DFT results

L12 Pt3Ga / DFT (PBE) / volume: 15.3 Å³ per atom; vs measured: Pt3Ga (P4/mbm): volume = 14.76 Å³/atom (diffraction)
Zn2YNbO6 (Cc) / r2SCAN meta-GGA / theoretical smallest direct gap: 3.603 eV